Within r2SCAN, rhombohedral CoBaO₃ [R3̄m, #166] is found to have a unit cell dimension a of 5.611 Å and a c-axis length of 20.70 Å.
Tellurium replacing bromine in tetragonal Y₂O₂BrI [P4mm, #99] (1 in 4) was studied in r²SCAN+D3(BJ), where its unit cell dimension a equals 3.900 Å, its c-axis length equals 8.753 Å, its ⟨d⟩ from the doped site to its 8 NNs equals 3.349 Å and its relative change in volume per atom equals 1.072 %.
Within r2SCAN, orthorhombic W₃Ta₂ [Fmmm, #69] is found to have a unit cell dimension a of 4.537 Å, a cell length b of 4.537 Å, a c-axis length of 16.13 Å, a mass per unit volume of 18.27 g/cm³, an average nearest-neighbor distance of 2.759 Å and an avg. distance from W to its 8 NNs of 2.774 Å.
monoclinic AlCoAg₂S₄ [C2, #5] was studied in r2SCAN, where its unit cell dimension a equals 7.989 Å, its cell length b equals 10.35 Å, its c-axis length equals 5.647 Å, its mass per unit volume equals 4.322 g/cm³, its average nearest-neighbor distance equals 2.315 Å and its avg. distance from Co to its 4 NNs equals 2.243 Å.
Fluorine replacing sulfur (site 1 of 3) in monoclinic Hf₃Sr₂S₈ [C2/m, #12] (1 in 16) was studied in r2SCAN, where its unit cell dimension a equals 14.36 Å, its cell length b equals 7.693 Å, its c-axis length equals 6.348 Å and its relative change in volume per atom equals -0.456 %.
Within r2SCAN, nitrogen replacing oxygen in orthorhombic Sn₃Lu₅O [Fmmm, #69] (1 in 4) is found to have a unit cell dimension a of 11.28 Å, a cell length b of 11.29 Å, a c-axis length of 13.53 Å, a ⟨d⟩ from the doped site to its 4 NNs of 2.142 Å and a relative change in volume per atom of 0.369 %.
tetragonal RhFeSrAs₂ [I4̄m2, #119] was studied in r2SCAN, where its unit cell dimension a equals 3.992 Å and its c-axis length equals 12.00 Å.
rhombohedral Y₈CGe₃Te₄ [R3̄m, #166] was studied in r2SCAN, where its unit cell dimension a equals 8.312 Å and its c-axis length equals 21.20 Å.
Within r2SCAN, silicon replacing phosphorus (next to 1 Al and 3 In) in rhombohedral Al₃InP₂As₂ [R3m, #160] (1 in 8) is found to have a unit cell dimension a of 4.012 Å, a c-axis length of 39.72 Å, a ⟨d⟩ from the doped site to its 4 NNs of 2.507 Å and a relative change in volume per atom of 0.479 %.
Within r2SCAN, tetragonal TiZrGe [I4/mmm, #139] is found to have a unit cell dimension a of 3.812 Å, a c-axis length of 14.94 Å, a mass per unit volume of 6.477 g/cm³, an average nearest-neighbor distance of 2.737 Å and a shortest interatomic contact of 2.696 Å.
Ruthenium replacing silicon in davemaoite (CaSiO₃) [Pm3̄m, #221] (1 in 7) was studied in r2SCAN, where its unit cell dimension a equals 3.620 Å, its ⟨d⟩ from the doped site to its 6 NNs equals 1.941 Å and its relative change in volume per atom equals 4.187 %.
Within r²SCAN+D3(BJ), monoclinic ScLiI₄ [C2/m, #12] is found to have a unit cell dimension a of 15.43 Å, a cell length b of 4.159 Å and a c-axis length of 7.222 Å.
Within r2SCAN, zirconium replacing scandium in rhombohedral Pt₃RhSc₃ [R3̄, #148] (16.7% Zr) is found to have a unit cell dimension a of 12.25 Å, a c-axis length of 5.555 Å, a ⟨d⟩ from the doped site to its 8 NNs of 2.786 Å and a relative change in volume per atom of 0.869 %.
Within r2SCAN, zinc replacing cadmium in wurtz-stannite SnCdCu₂S₄ (1 in 4) is found to have a unit cell dimension a of 7.790 Å, a cell length b of 6.696 Å, a c-axis length of 6.400 Å, a ⟨d⟩ from the doped site to its 4 NNs of 2.371 Å and a relative change in volume per atom of -1.616 %.
rhombohedral NbCaO₃ [R3c, #161] was studied in r2SCAN, where its unit cell dimension a equals 5.601 Å, its c-axis length equals 13.70 Å, its mass per unit volume equals 4.845 g/cm³, its average nearest-neighbor distance equals 2.092 Å and its shortest interatomic contact equals 2.022 Å.
monoclinic GaIn₇As₇Sb [Cm, #8] was studied in r2SCAN, where its unit cell dimension a equals 12.19 Å, its cell length b equals 8.645 Å and its c-axis length equals 8.649 Å.
Within r2SCAN, orthorhombic Al₄Pt₂TaTi [Pmm2, #25] is found to have a unit cell dimension a of 3.691 Å, a cell length b of 3.942 Å, a c-axis length of 8.488 Å, a mass per unit volume of 9.775 g/cm³, an average nearest-neighbor distance of 2.701 Å and an avg. distance from Al to its 12 NNs of 2.815 Å.
monoclinic HgIn₄Te₃ [P2/c, #13] was studied in r2SCAN, where its unit cell dimension a equals 7.673 Å, its cell length b equals 8.799 Å, its c-axis length equals 7.540 Å, its mass per unit volume equals 7.199 g/cm³, its average nearest-neighbor distance equals 3.071 Å and its β (conventional cell) equals 109.1 degrees.
Magnesium replacing niobium (11-fold site) in orthorhombic Nb₅Si₃ [Fmmm, #69] (1 in 20) was studied in r2SCAN, where its unit cell dimension a equals 9.305 Å, its cell length b equals 9.333 Å, its c-axis length equals 11.91 Å, its ⟨d⟩ from the doped site to its 11 NNs equals 2.911 Å and its relative change in volume per atom equals 0.427 %.
Within r2SCAN, Sc2V2O7 [C2/m] is found to have a unit cell dimension a of 6.251 Å, a cell length b of 8.915 Å and a c-axis length of 5.092 Å.
Within r2SCAN, Y substituting for Au in Nb3Au2 [I4/mmm] (1 in 10) is found to have a unit cell dimension a of 3.408 Å, a c-axis length of 15.58 Å, a ⟨d⟩ from the doped site to its 14 NNs of 3.124 Å and a relative change in volume per atom of 2.227 %.
Within r2SCAN, iron replacing rhodium in cubic RhAs₃ [Im3̄, #204] (1 in 8) is found to have a unit cell dimension a of 8.463 Å, a ⟨d⟩ from the doped site to its 6 NNs of 2.352 Å and a relative change in volume per atom of -1.270 %.
Within r2SCAN, copper replacing platinum (site 3 of 4) in tetragonal PdPt₉Ti₂ [P4/mmm, #123] (1 in 18) is found to have a unit cell dimension a of 3.909 Å, a c-axis length of 11.76 Å, a ⟨d⟩ from the doped site to its 12 NNs of 2.721 Å and a relative change in volume per atom of -0.795 %.
Ti substituting for Zr in ZrNb3C3 [R3m] (1 in 4) was studied in r2SCAN, where its unit cell dimension a equals 3.165 Å, its c-axis length equals 31.08 Å, its ⟨d⟩ from the doped site to its 3 NNs equals 2.119 Å and its relative change in volume per atom equals -1.264 %.
Within r2SCAN, oxygen replacing carbon (site 3 of 4) in 8H-SiC [P6₃mc, #186] (12.5% O) is found to have a unit cell dimension a of 3.113 Å, a c-axis length of 19.80 Å, a ⟨d⟩ from the doped site to its 4 NNs of 1.858 Å and a relative change in volume per atom of 0.527 %.
Within r2SCAN, rhombohedral CoV₃Ta₂ [R3̄m, #166] is found to have a unit cell dimension a of 4.925 Å and a c-axis length of 12.23 Å.
Within r2SCAN, tetragonal Cu₂CeSi₂ [I4/mmm, #139] is found to have a unit cell dimension a of 4.067 Å, a c-axis length of 9.750 Å, a mass per unit volume of 6.660 g/cm³, an average nearest-neighbor distance of 2.523 Å and a shortest interatomic contact of 2.364 Å. In the lab, it shows a = 4.1, c = 9.91 Å (X-ray powder diffraction).
Within PBEsol, Cu substituting for Pt (site 1 of 2) in RhPt3 [P4/mmm] (under +2.4% of biaxial strain in the (001) plane, 1 in 24) is found to have a unit cell dimension a of 3.977 Å, a c-axis length of 3.748 Å, a ⟨d⟩ from the doped site to its 12 NNs of 2.728 Å and a relative change in volume per atom of -0.524 %.
K3BP2 [C2/c] was studied in HSE06, where its unit cell dimension a equals 9.401 Å, its cell length b equals 8.914 Å and its c-axis length equals 8.967 Å. When K3BP2 (C2/c) is measured, a = 9.362, b = 8.894, c = 9.013 Å (on the paper's own axes).
Within r2SCAN, gallium replacing aluminum (next to 6 Al, 2 Cu and 6 Ni) in orthorhombic Al₆Cu₂Ni₃Co [Amm2, #38] (1 in 12) is found to have a unit cell dimension a of 2.859 Å, a cell length b of 5.854 Å, a c-axis length of 17.24 Å, a ⟨d⟩ from the doped site to its 14 NNs of 2.671 Å and a relative change in volume per atom of 0.094 %.
Within r2SCAN, rhombohedral Sr₂CsO₆I [R3, #146] is found to have a unit cell dimension a of 6.122 Å, a c-axis length of 16.68 Å, a mass per unit volume of 4.885 g/cm³ and an avg. distance from Sr to its 6 NNs of 2.549 Å.
Within r2SCAN, gold replacing rhodium (next to 2 Cu, 6 Mg and 6 Rh) in monoclinic CuRh₆Mg₅ [C2/m, #12] (1 in 12) is found to have a unit cell dimension a of 7.524 Å, a cell length b of 13.05 Å, a c-axis length of 4.344 Å, a ⟨d⟩ from the doped site to its 14 NNs of 2.853 Å and a relative change in volume per atom of 1.018 %.